First-principles data

compound	symmetry	case	method	theoretical band gap [eV]	experimental value
NaScRuH6	F-43m	-	GGA-PBEsol	2.44	-
HfRhPb	Pnma, #62	+1.5% uniaxial deformation along [100], cell otherwise fixed	HSE	0.00	-
HfPtSSe3	Cm	-	HSE06+D3	1.22	-
sulfur (S)	P3221, #154	at 1.5 gigapascals	r2SCAN0	3.95	S (native sulfur, Fddd) at ambient pressure: band gap = 2.6 eV (approximate)
TiCo2Si6	P-3m1, #164	under biaxial strain of -1% in the (11-20) plane	revTPSS	0.00	-
trüstedtite (trinickel tetraselenide)	-	under biaxial strain of +1.5% in the (001) plane	HSE12s	0.00	unstrained Ni3Se4 (C2/m): band gap = 0 eV (metallic, no gap)
PbCd4Se5	Imm2, #44	-4.5% uniaxial deformation along [001], cell otherwise fixed	HSE	2.01	-
Fe3CoNi4	P4/mmm, #123	fixed Fe3CoPt4 cell	GGA-PBEsol	0.00	-
Mn3Co5	Pmm2	+3% biaxial strain in the (001) plane	r²SCAN	0.00	-
Na2O	Fd-3m	-	DD-r2SCANH	4.80	-
H3Se2	P1, #1	-	PBEsol+D3(BJ)	2.10	-
OsNi6Cu	P4/mmm, #123	-	vdW-DF-cx	0.00	-
COTe	R3m, #160	uniaxial strain ε = -1% along [11-20]	vdW-DF-cx	2.72	-
zinc hexafluorotitanate (ZnTiF6)	Fm-3m, #225	-	r²SCAN	4.69	-
LaBi2O4Cl	P4/mmm, #123	-	HSE	2.23	LaBi2O4Cl (P21/c): band gap = 2.79 eV (powder, optical absorption edge)
YCr2Si2	I4/mmm, #139	-	GGA-PBEsol	0.00	-
LiTaIrAl	F-43m, #216	-	HISS	1.33	-
RuBi2	Pnnm	-	PBEsol+DMFT	0.00	-
zinc sulfide (ZnS)	P3m1, #156	-	SCAN0	4.37	ZnS (β (cubic)): band gap = 3.6 eV (direct)
TiZrSnSe6	P312	-	vdW-DF-cx	0.00	-
Sc2Ni2Ge3	Cmcm	-1% biaxial strain in the (001) plane	HSE	0.00	-
C6H9AlF3NO	P21/c, #14	-	r2SCAN+D3(BJ)	3.98	-
Ga5N3As2	R3m, #160	-	HSE	0.00	-
Fe3PtSi4	R3, #146	-	rMS-RPBEl	0.00	-
hafnium sesquioxide (Hf2O3)	C2/m, #12	uniaxial strain ε = -0.75% along [010]	HSE	0.00	-
ZrSn2O6	P-31m, #162	-	r²SCAN	3.90	-
Lu3PdNi2	P4/mmm, #123	under biaxial strain of +1% in the (100) plane	WC	0.00	-
V3Co2	C2/c, #15	-	HSE	0.00	-
Rb2SBr4	I4/mmm	+3% shear strain between [100] and [001]	evGW@r2SCAN	5.12	-
ε-cobalt monosilicide	-	uniaxial strain ε = -1% along [111]	MS2	0.00	-
Cs2PoI6	Fm-3m, #225	-	r²SCAN	1.82	-
Zn9Te2SeC9	P-62m	-	HSE	0.00	-